[DFT (PBEsol)] PtAg3 [Pm-3m, cubic] (remark: without LO-TO splitting): highest phonon wavenumber at q = 0 (without LO–TO splitting) = 188 cm⁻¹
[SevenNet-l3i5+D3(BJ) (machine-learned potential)] C4H16Cl4FeN2 [P21/c, monoclinic], P = 1 GPa (remark: without LO-TO splitting): highest phonon wavenumber at q = 0 (without LO–TO splitting) = 3202 cm⁻¹
[MACE-MPA-0 (machine-learned potential)] WCoGe [Pnma] (remark: without LO-TO splitting): highest phonon wavenumber at q = 0 (without LO–TO splitting) = 283 cm⁻¹
[r2SCAN meta-GGA] delafossite CuInO2, uniaxial strain ε = -1.5% along [1-100] (remark: without LO-TO splitting): highest phonon wavenumber at q = 0 (without LO–TO splitting) = 672 cm⁻¹; vs experiment: unstrained CuInO2 (3-layer polytype, R-3m): highest zone-centre phonon 678 cm⁻¹ (powder, Raman)